1. tetragonal Cu₂ScO₄ (I4₁/a): PBEsol+DMFT computed band gap 0.00 eV
2. orthorhombic GeSi₂ (Imm2): LDA volume 20.2 Å³/atom
3. tetragonal Al₅P₃As₂ (I4̄m2): GFN1-xTB (tight binding) volume 21.5 Å³/atom
4. trigonal ZnCdS₂ (P3m1), -1% biaxial strain in the (0001) plane: HSE06 computed smallest direct gap 2.300 eV
5. cubic Nb₃Ti (Fm3̄m): PET-OMAD-S (machine-learned potential) volume 17.2 Å³/atom
6. AuAlS2 (R-3m), -1% biaxial strain in the (0001) plane: r2SCAN0 computed band gap 3.40 eV
7. tetragonal CuV₂Si (P4/mmm): HSE06 computed band gap 0.00 eV
8. A15 V3Si (Pm-3n), -3% uniaxial strain along [110]: HSE06 volume 12.6 Å³/atom; vs experiment: unstrained V3Si (Pm-3n): volume = 13.15 Å³/atom (diffraction)
9. AlB2-type VB2 (P6/mmm): PBEsol+DMFT largest lasting moment of a d shell in the paramagnet 0.128 μB, largest instantaneous moment of a d shell 1.762 μB, mass enhancement of the quasiparticles 1.184
10. TaV2W3C3 (P3m1): PET-OMat-S (machine-learned potential) (remark: without LO-TO splitting) top optical phonon 657 cm-1
11. rhombohedral In₅P₄As (R3m): LDA (remark: doubtful: the gap is so narrow that the bands may be inverted) mean electron mass 0.02 m_e
12. tetragonal ZrMgN₂ (I4₁/amd), -3% biaxial strain in the (001) plane, other dimensions held: PBEsol energy relative to the unstrained cell 38.46 meV/atom, mean in-plane stress, positive in tension -19.65 GPa
13. monoclinic ScK₃Br₆ (C2/m): PBEsol energy of formation -1.88 eV/atom
14. rhombohedral Pb₂BaI₆ (R3̄m): rVV10 (remark: doubtful) hole mass (harmonic mean over directions) 0.951 m_e
15. YCuGa5 (P4/mmm): PET-OMat-S (machine-learned potential) volume 18.5 Å³/atom
16. NaSe (Cmce): CHGNet 0.3.0+D3(BJ) (machine-learned potential) (remark: doubtful: it relaxed to a cell whose proportions differ from the given one's by over 8%) volume 22.3 Å³/atom